Na3OBr (Pm-3m): calculated and measured properties

Bulk modulus
- experiment: 58.6 GPa (cubic)
- calculated, AFQMC on the volume (with the RPA's size correction): 30.5 GPa
- calculated, the RPA on the bulk modulus (on PBEsol's orbitals): 35 GPa
- calculated, r2SCAN: 36 GPa

Lattice constant a
- experiment: 4.562 Å (powder, synchrotron XRD)
- calculated, PBE: 4.608 Å
- calculated, PBEsol: 4.549 Å